{"compound": "UCo3", "space_group": "R-3m", "system": "+3% biaxial strain in the (0001) plane", "method": "DFT (PBEsol)", "lattice constant a [Å]": 4.853, "lattice constant c [Å]": 23.19, "density [g/cm³]": 13.11, "mean distance to the nearest neighbour [Å]": 2.474, "shortest distance from U to its first shell of neighbours [Å]": 2.766, "longest distance from U to its first shell of neighbours [Å]": 3.242, "experiment": "unstrained UCo3 (PuNi3 type, R-3m): a = 4.849, c = 24.317 Å (X-ray diffraction)"}
{"compound": "Cs2CdAsH", "space_group": "#11", "method": "r2SCAN meta-GGA", "lattice constant a [Å]": 7.808, "lattice constant b [Å]": 4.521, "lattice constant c [Å]": 10.49, "density [g/cm³]": 4.322, "mean distance to the nearest neighbour [Å]": 2.568, "β of the conventional cell [°]": 109.6}
{"compound": "3R-MoSe2", "space_group": "R3m", "system": "-1% uniaxial strain along [0001]", "method": "HSE06+D3", "lattice constant a [Å]": 3.267, "lattice constant c [Å]": 19.43, "density [g/cm³]": 7.044, "mean distance to the nearest neighbour [Å]": 2.506, "shortest distance from Se to its first shell of neighbours [Å]": 2.505, "longest distance from Se to its first shell of neighbours [Å]": 2.506, "experiment": "unstrained MoSe2 (3-layer polytype, R3m): a = 3.292, c = 19.392 Å (powder); unstrained MoSe2 (P63/mmc): density 6.9 g/cm³"}
{"compound": "Ti3TaNb2GeSi2", "space_group": "Amm2", "method": "r2SCAN meta-GGA", "lattice constant a [Å]": 3.553, "lattice constant b [Å]": 11.83, "lattice constant c [Å]": 6.850, "density [g/cm³]": 7.374, "mean distance to the nearest neighbour [Å]": 2.589}
{"compound": "InSnO3", "space_group": "#162", "method": "r2SCAN meta-GGA", "lattice constant a [Å]": 5.490, "lattice constant c [Å]": 6.592, "density [g/cm³]": 5.434, "mean distance to the nearest neighbour [Å]": 2.021, "shortest distance from O to its first shell of neighbours [Å]": 1.985, "longest distance from O to its first shell of neighbours [Å]": 2.166}
{"compound": "MnPdP", "space_group": "Pmmn", "system": "spins parallel", "method": "DFT (PBEsol)", "lattice constant a [Å]": 3.622, "lattice constant b [Å]": 3.626, "lattice constant c [Å]": 5.857, "density [g/cm³]": 8.303, "mean distance to the nearest neighbour [Å]": 2.276}
{"compound": "HfSnPt2Se8", "space_group": "P2/m", "method": "r²SCAN+rVV10", "lattice constant a [Å]": 6.391, "lattice constant b [Å]": 3.763, "lattice constant c [Å]": 11.89, "density [g/cm³]": 7.664, "mean distance to the nearest neighbour [Å]": 2.560, "β of the conventional cell [°]": 90.05}
{"compound": "ZnPbTi4N2", "space_group": "P-6m2", "system": "+1.6% biaxial strain in the (0001) plane", "method": "r2SCAN meta-GGA", "lattice constant a [Å]": 3.148, "lattice constant c [Å]": 13.35, "density [g/cm³]": 7.129, "mean distance to the nearest neighbour [Å]": 2.306, "shortest distance from Ti to its first shell of neighbours [Å]": 2.101, "longest distance from Ti to its first shell of neighbours [Å]": 2.106}
{"compound": "P3Cl14Br", "space_group": "#87", "method": "HSE06 hybrid DFT", "lattice constant a [Å]": 9.031, "lattice constant c [Å]": 12.58, "density [g/cm³]": 2.166, "mean distance to the nearest neighbour [Å]": 2.111}
{"compound": "Y4RuNi3", "space_group": "#139", "method": "r2SCAN meta-GGA", "lattice constant a [Å]": 4.771, "lattice constant c [Å]": 27.05, "density [g/cm³]": 6.826, "mean distance to the nearest neighbour [Å]": 2.915, "shortest distance from Ni to its first shell of neighbours [Å]": 2.907, "longest distance from Ni to its first shell of neighbours [Å]": 2.935}
{"compound": "ZrTiSi2", "space_group": "#25", "method": "r2SCAN meta-GGA", "lattice constant a [Å]": 3.737, "lattice constant b [Å]": 7.571, "lattice constant c [Å]": 9.328, "density [g/cm³]": 4.914, "mean distance to the nearest neighbour [Å]": 2.650, "shortest distance from Ti to its first shell of neighbours [Å]": 2.589}
{"compound": "BaMgNi5P2", "space_group": "P4/mmm", "system": "+0.5% uniaxial strain along [110]", "method": "r2SCAN meta-GGA", "lattice constant a [Å]": 3.961, "lattice constant c [Å]": 8.885, "density [g/cm³]": 6.160, "mean distance to the nearest neighbour [Å]": 2.379, "shortest distance from Ba to its first shell of neighbours [Å]": 3.413, "longest distance from Ba to its first shell of neighbours [Å]": 3.460}